Calculated properties

- TiNb3Ga4 (Pmm2), +1% biaxial strain in the (001) plane: PET-MAD-S 1.6 (machine-learned potential) V/N 17 Å³/atom
- ScGaN2 (P3m1): DFT (PBEsol) m_e* 0.21 m0
- WN (P63mc), under biaxial strain of +0.8% in the (0001) plane: DFT (r2SCAN) relative change in the (0001) interplanar spacing -0.542 %
- C8H10N2O6 (P1), pressurized to 3 GPa: HSE06+D3 lattice constant a 4.745 Å, b-axis lattice constant 5.018 Å, c 9.114 Å, ρ_calc 1.862 g/cm3, nearest-neighbor distance averaged over all atoms 1.109 Å, shortest C–X distance (X in the first shell) 1.076 Å; vs measured: C8H10N2O6 (P1): a = 4.918, b = 5.49, c = 9.532 Å (293 K, X-ray diffraction, on the paper's own axes)